Simulation summary

La₂CoIn₅Ga₅ (I4̄m2, No. 119), -1% equibiaxial strain in (100) by PBE => electronic density of states near the Fermi level (within about 0.4 eV) 0.386 states/eV per atom, total energy per atom referenced to zero strain 1.065 meV/atom, average in-plane stress (tensile positive) -0.746 GPa
InAlSe₃ (R3c, No. 161) by PBEsol (remark: doubtful: it includes the strain energy of another functional's geometry) => enthalpy of formation -0.6 eV/atom
Ba₂CaTi₃O₉ (Cmmm, No. 65), +1.2% shear, axes [001] and [100] by r2SCAN => calculated smallest direct gap 2.312 eV
B₂NAs (Cmm2, No. 35) by PBE+D3(BJ) => enthalpy of formation 0.1 eV/atom
Lu₂CoNi₂B₆ (Cmmm, No. 65) by PBE => a-axis length 7.643 Å, lattice constant b 8.528 Å, unit cell dimension c 3.415 Å
TaNbO₄ (Pmmm, No. 47), +2.4% strain applied along the [010] axis by r2SCAN => electronic density of states near the Fermi level (within about 0.4 eV) 0.350 states/eV per atom, uniaxial tensile stress (negative in compression) 11.64 GPa
monoclinic hafnium dioxide by PBEsol (remark: without LO-TO splitting) => highest-frequency Γ mode without LO–TO splitting 768 cm^-1; vs experiment: highest zone-centre phonon 774 cm⁻¹ (monoclinic, highest Raman-active mode, Raman spectroscopy)
SnPb₂Si₃Ge₆ (P31m, No. 157), -0.8% equibiaxial strain in (0001) by PET-OMat-S (machine-learned potential) (remark: without LO-TO splitting) => highest-frequency Γ mode without LO–TO splitting 336 cm^-1
cubic perovskite lanthanum aluminum oxide by MACE-MPA-0+D3(BJ) (machine-learned potential) => enthalpy of formation -3.6 eV/atom; vs experiment: LaAlO3 (perovskite, R-3c): formation enthalpy -1801.6 kJ/mol (298 K)
stannous oxide (Pmn2₁, No. 31), +2% strain applied along the [001] axis by PBE+D3(BJ) (remark: doubtful) => unit cell dimension c 3.990 Å
ZrCo₂ (Fd3̄m, No. 227) by LDA => DOS at EF 1.268 states/eV per atom
zincblende cadmium selenide (F4̄3m, No. 216), -1.5% strain applied along the [001] axis by PBE (remark: without LO-TO splitting) => highest-frequency Γ mode without LO–TO splitting 158 cm^-1; vs experiment: unstrained CdSe (zincblende, F-43m): zone-centre TO phonon 169 cm⁻¹ (300 K)
Nb₂Zr₃N₅ (R3̄m, No. 166), at the lattice parameters of Hf₂Zr₃N₅ by PBE => electronic density of states near the Fermi level (within about 0.2 eV) 0.409 states/eV per atom
BaCaZr₂O₆ (P4/mmm, No. 123) by r2SCAN => enthalpy of formation -3.6 eV/atom
CuSnO2 (P4/nmm) by LDA => average volume per atom 13 Å^3/atom
PtMnSb (F-43m) by PBEsol => electronic density of states near the Fermi level (within about 0.2 eV) 0.264 states/eV per atom, average electron speed at the Fermi level 7.773 10⁵ m/s, spin polarization P close to the Fermi level 84.53 %, largest atomic spin magnetic moment 3.795 Bohr magnetons, ħω_p (directional average) 4.777 eV, orientation-averaged ρλ product 17.85 10⁻¹⁶ Ω m²; vs experiment: ordered moment 4.02 μB (for Mn, XMCD sum rules)
Sc₂InGaO₆ (R3, No. 146), -1% strain applied along the [0001] axis by revPBE => CBM effective mass 0.40 m0
Heusler LiAg₂In by PBE+D3(BJ) => enthalpy of formation -0.2 eV/atom
indium(III) nitride, +0.5% equibiaxial strain in (0001) by PBE0 => calculated smallest direct gap 1.415 eV; vs experiment: unstrained InN (P63mc): band gap 0.7 eV (photoluminescence)
CsCl-type rubidium fluoride by PBE (remark: without LO-TO splitting) => highest-frequency Γ mode without LO–TO splitting 100 cm^-1; vs experiment: RbF (Fm-3m): highest zone-centre phonon 156 cm⁻¹ (far-infrared reflection)
copper by PBE => elastic stiffness coefficient c44 77.27 GPa, Poisson's ratio (Voigt–Reuss–Hill average) 0.340, speed of sound (longitudinal, polycrystalline) 4.844 km/s, speed of sound (shear waves, polycrystal) 2.384 km/s, Debye temperature (elastic) 347.5 K; vs experiment: C44 75.4 GPa (fcc), Poisson's ratio 0.35 (annealed), longitudinal speed of sound 4.7 km/s (polycrystal, 293 K), transverse speed of sound 2250 m/s, or 2.25 km/s (polycrystal, ultrasonic), Debye temperature 310 K (fcc, 298 K)
ZnCuSi₂ (Pmn2₁, No. 31) by PBEsol => crystal density 5.253 g/cm^3, mean NN distance 2.422 Å, a-axis length 3.555 Å, lattice constant b 5.472 Å, unit cell dimension c 6.015 Å, average distance from the Zn site to its 10 nearest neighbors 2.674 Å
Sr₂HfPbO₆ (Fm3̄m, No. 225) by optB88-vdW (remark: doubtful: it includes the strain energy of another functional's geometry) => enthalpy of formation -2.9 eV/atom
Ta3NbC4 (Pmmm) by LDA (remark: doubtful: it includes the strain energy of another functional's geometry) => ΔE relative to the I4/mmm configuration -0.242 meV/atom